magnesium boronitride (Mg3BN3) in No. 123, at 8 GPa by PET-MAD-S 1.6 (machine-learned potential) → volume 10.1 Å³/atom [measured: Mg3BN3 (P63/mmc) at ambient pressure: volume 12.46 Å³/atom (diffraction)]
ordered In0.75Ga0.25Sb in No. 38 by r2SCAN → volume 33.6 Å³/atom
RbCdIrBr5Cl in No. 1 by TM → volume 33.0 Å³/atom
B2 VRu in No. 221 by TM → volume 13.4 Å³/atom [measured: volume 13.37 Å³/atom (diffraction)]
TiPd2 in No. 139 by SOGGA11 → volume 15.7 Å³/atom
ZrCuSiAs-type LaZnAsO by PBEsol → volume 18.4 Å³/atom
TiPt4Al in No. 65, +1% biaxial strain in the (001) plane by r2SCAN → volume 15.1 Å³/atom
calcium magnesium silicide (CaMgSi) in No. 129 by vdW-DF3-opt1 → volume 22.7 Å³/atom [measured: CaMgSi (Pnma): volume 22.93 Å³/atom (296 K, diffraction)]